First-principles data

Crystal  Symmetry  Theory  Result  measured
In2Te3  C2/m, No. 12  r2SCAN+rVV10  volume 32.5 Å³ per atom  In2Te3 (F-43m): volume = 35.18 Å³/atom (diffraction)
Ba8In2P  C2/m  r2SCAN  electrons outside the atoms per formula unit 0.27  -
PdIn6Sn2  Amm2, No. 38  r2SCAN  mean Bader basin volume (Pd) 21.2 Å³; mean Bader basin volume (In) 24.0 Å³; mean Bader basin volume (Sn) 29.4 Å³  -
CaNi4O8  R-3m  r2SCAN+U  elastic constant (C11) 280 GPa; elastic constant (C12) 80.2 GPa; elastic constant (C13) 44.5 GPa; elastic constant (C33) 136 GPa; elastic constant (C44) 32.0 GPa; elastic constant (C14) -6.9 GPa  -
AgAsO3  R-3, No. 148  r2SCAN shifted to the HSE06 gap  refractive index at long wavelengths 2.02; electronic permittivity 4.09; refractive index at 589 nm 2.09; birefringence at long wavelengths 0.027; birefringence at 589 nm 0.031; onset of direct absorption at 1 per μm 2.96 eV  -
PdHf3S6  R-3, No. 148  r2SCAN  wavelength (dip in reflectance) 540 nm; reflectance (dip in reflectance) 25 %  -
C12H10Cu3I3N6  P-1  HSE06  calculated band gap 2.64 eV  -
ScZr3Ti2  P-62m, No. 189  r2SCAN  mean Bader basin volume (Sc) 13.9 Å³; mean Bader basin volume (Zr) 25.2 Å³; mean Bader basin volume (Ti) 20.6 Å³  -
CsIr(PO4)2  C2/m, No. 12  r2SCAN  sizes of spin moments (with spin-orbit coupling, Ir) 0.61 μB  -
Zr9Mo4Ru  P63/mmc  r2SCAN  absorption of a small sphere in water (400 to 700 nm) 12 μm²/μm³; absorption of a small sphere in water (700 to 1350 nm) 3.6 μm²/μm³  -
Sc6NS2  P2_1/c, No. 14  r2SCAN  field gradient Vzz (N) 1.10 ×10²¹ V/m²; field gradient's asymmetry (N) 0.28; quadrupole coupling size (N) 0.545 MHz; highest NQR line (N) 0.447 MHz; field gradient Vzz (S) 1.68 ×10²¹ V/m²; field gradient's asymmetry (S) 0.60  -
K2ThMo3O12  C2/c, No. 15  r2SCAN shifted to the HSE06 gap  refractive index at 589 nm (along b) 2.00; refractive index at 589 nm (at 41° from c) 2.02; refractive index at 589 nm (at 26° from a) 2.03  -
Rb2Ag2SrCl6  C2/m  r2SCAN+rVV10  hole mass (along b) 1.5 m_e; hole mass (at 15° from a) 2.2 m_e; hole mass (at 15° from the normal to the ab plane) 14 m_e  -
Cd2As3At  C2/c, No. 15  r2SCAN+rVV10  calculated least direct gap 1.21 eV; calculated band gap with spin-orbit coupling 0.87 eV; calculated least direct gap with spin-orbit coupling 1.08 eV  -
FePd6Sb  P4/mmm  r2SCAN  sizes of spin moments (with spin-orbit coupling, Fe) 3.64 μB  -
CaNi4Sn  F-43m, No. 216  r2SCAN  permittivity at 633 nm (ε1) -3.1; permittivity at 633 nm (ε2) 11  -